Calculated properties

Task: estimate the DFT-HSE06 result for SrVO3 (space group P21/m) (remark: doubtful).
Answer: calculated widest DOS gap near the Fermi level EF 2.509 eV

Q: What does LMBJ give for a neutral Al monovacancy (next to 2 N) in Al2Ga2NP3 (space group P1, triclinic) (supercell of 32 atoms)?
A: The calculated widest DOS gap near the Fermi level EF is 1.734 eV and the calculated energy gap between occupied and unoccupied states is 0.000 eV.

Task: estimate the B1WC result for Li2CuAsS4 (space group I-42m).
Answer: calculated widest DOS gap near the Fermi level EF 2.028 eV and calculated energy gap between occupied and unoccupied states 2.028 eV

Q: What does DFT (LDA) give for a neutral Pb monovacancy (next to 2 Se and 4 Te) in Pb7S2Se2Te3 (space group P-1, triclinic) (supercell of 28 atoms)?
A: The calculated widest DOS gap near the Fermi level EF is 0.739 eV and the calculated energy gap between occupied and unoccupied states is 0.000 eV.

Task: estimate the DFT-HSE06 result for a neutral H interstitial in r-BN (space group R3m) (50-atom cell).
Answer: calculated widest DOS gap near the Fermi level EF 4.053 eV, calculated energy gap between occupied and unoccupied states 0.587 eV, net spin magnetization integrated over the cell 1 μB and maximum atom-resolved spin moment 0.081 μB
Experiment gives undoped BN (3-layer polytype, R3m) an optical gap of 5.95 eV (8 K, micro-photoluminescence).

Q: What does GW (G₀W₀@PBEsol) give for ordered Cd0.5Zn0.5S (space group P-4m2, tetragonal)?
A: The calculated widest DOS gap near the Fermi level EF is 2.052 eV and the calculated energy gap between occupied and unoccupied states is 2.052 eV.

Task: estimate the DFT-r2SCAN result for a Fe atom occupying a Ge lattice site in GeS2 (space group I-42d, tetragonal) (1 out of 16) (remark: doubtful).
Answer: calculated widest DOS gap near the Fermi level EF 0.918 eV
In the lab, undoped GeS2 (amorphous) shows an optical gap of 3.07 eV.

Task: estimate the DFT-HSE06 result for a Pu atom occupying a U lattice site in potassium barium uranium oxide (K4BaU3O12) (space group Im-3m, cubic) (1 out of 6) (remark: doubtful).
Answer: calculated widest DOS gap near the Fermi level EF 2.795 eV

Q: What does DFT-HSE06 give for lithium indium sulfide (LiInS2) (space group Pna21, orthorhombic)?
A: The calculated widest DOS gap near the Fermi level EF is 3.322 eV and the calculated energy gap between occupied and unoccupied states is 3.322 eV.
As measured, LiInS2 (Pna21) has a band gap of 3.54 eV (single crystal).

Q: What does HSEsol give for stannite SnHgCu2Te4?
A: The calculated widest DOS gap near the Fermi level EF is 0.452 eV and the calculated energy gap between occupied and unoccupied states is 0.452 eV.

Task: estimate the DFT-HSE06 result for a Ba atom occupying a Sr lattice site (site 3 of 3) in strontium calcium ruthenium oxide (Sr3CaRu2O9) (space group P21/c, monoclinic) (1 out of 12) (remark: not the ground state).
Answer: calculated widest DOS gap near the Fermi level EF 1.925 eV, calculated energy gap between occupied and unoccupied states 1.925 eV, net spin magnetization integrated over the cell 24 μB and maximum atom-resolved spin moment 2.130 μB

Q: What does r²SCAN+rVV10 give for a Te atom occupying a Se lattice site in ZnMg2SSe2 (space group Cmc21, orthorhombic) (1 out of 16)?
A: The calculated widest DOS gap near the Fermi level EF is 2.956 eV and the calculated energy gap between occupied and unoccupied states is 2.956 eV.

Task: estimate the r²SCAN0 result for Cu2MnGeS4 (space group Pmn21).
Answer: calculated widest DOS gap near the Fermi level EF 2.733 eV, calculated energy gap between occupied and unoccupied states 2.733 eV and maximum atom-resolved spin moment 4.495 μB
As measured, it has a band gap of 1.9 eV and an ordered moment of 4.3 μB (for Mn, neutron diffraction).

Q: What does DFT-HSE06 give for a Be atom occupying an Al lattice site in chalcopyrite AlAgSe2 (space group I-42d, tetragonal) (1 out of 8)?
A: The calculated widest DOS gap near the Fermi level EF is 2.318 eV and the calculated energy gap between occupied and unoccupied states is 0.000 eV.
As measured, undoped AlAgSe2 (I-42d) has a band gap of 2.55 eV.

Q: What does DFT-HSE06 give for a neutral Zn monovacancy (site 1 of 3) in ordered Mg0.5Zn0.5Se (space group Cm, monoclinic) (supercell of 24 atoms)?
A: The calculated widest DOS gap near the Fermi level EF is 1.757 eV, the calculated energy gap between occupied and unoccupied states is 0.310 eV, the net spin magnetization integrated over the cell is 2 μB and the maximum atom-resolved spin moment is 0.369 μB.

Task: estimate the DFT-PBEsol result for a Pt atom occupying a Zn lattice site in perovskite ZnGeO3 (space group Pnma, orthorhombic) (1 out of 8) (remark: doubtful).
Answer: calculated widest DOS gap near the Fermi level EF 0.712 eV

Task: estimate the DD-PBE0 result for a Ti atom occupying an Al lattice site in ordered Ga0.5Al0.5Sb (space group I-42d, tetragonal) (1 out of 10).
Answer: calculated widest DOS gap near the Fermi level EF 0.737 eV, calculated energy gap between occupied and unoccupied states 0.737 eV, net spin magnetization integrated over the cell 1 μB and maximum atom-resolved spin moment 0.897 μB

Q: What does DFT-HSE06 give for ordered Ga0.5Al0.5As (space group P3m1, trigonal)?
A: The calculated widest DOS gap near the Fermi level EF is 1.708 eV and the calculated energy gap between occupied and unoccupied states is 1.708 eV.

Q: What does HSE06+D3(BJ) give for ordered PtS0.8Se1.2 (space group P-3m1, trigonal)?
A: The calculated widest DOS gap near the Fermi level EF is 0.468 eV and the calculated energy gap between occupied and unoccupied states is 0.468 eV.

Task: estimate the r²SCAN50 result for a Bi atom occupying an In lattice site in indium niobium oxide (InNbO4) (space group P2/c, monoclinic) (1 out of 4).
Answer: calculated widest DOS gap near the Fermi level EF 6.640 eV and calculated energy gap between occupied and unoccupied states 6.640 eV

Task: estimate the HSEsol result for a Ru atom occupying a Cu lattice site in 3R beta-CuCNS (1 out of 8).
Answer: calculated widest DOS gap near the Fermi level EF 1.879 eV, calculated energy gap between occupied and unoccupied states 1.879 eV, net spin magnetization integrated over the cell 3 μB and maximum atom-resolved spin moment 1.746 μB
Experimentally, undoped CuCNS (beta, hexagonal (rhombohedral), R3m) has a band gap of 3.6 eV (powder, UV-visible absorption).

Task: estimate the r²SCAN+D3(BJ) result for calcium magnesium sulfide (Ca5MgS6) (space group C2/m, monoclinic).
Answer: calculated widest DOS gap near the Fermi level EF 2.929 eV and calculated energy gap between occupied and unoccupied states 2.929 eV

Q: What does DFT-HSE06 give for a Ru atom occupying a Ga lattice site in chalcopyrite GaAgSe2 (space group I-42d, tetragonal) (1 out of 10)?
A: The calculated widest DOS gap near the Fermi level EF is 0.650 eV, the calculated energy gap between occupied and unoccupied states is 0.650 eV, the net spin magnetization integrated over the cell is 1 μB and the maximum atom-resolved spin moment is 0.704 μB.
When undoped GaAgSe2 (I-42d) is measured, the band gap is 1.83 eV (direct).

Task: estimate the HLE16 result for ordered CdSe0.125Te0.875 (space group P3m1, trigonal).
Answer: calculated widest DOS gap near the Fermi level EF 1.434 eV and calculated energy gap between occupied and unoccupied states 1.434 eV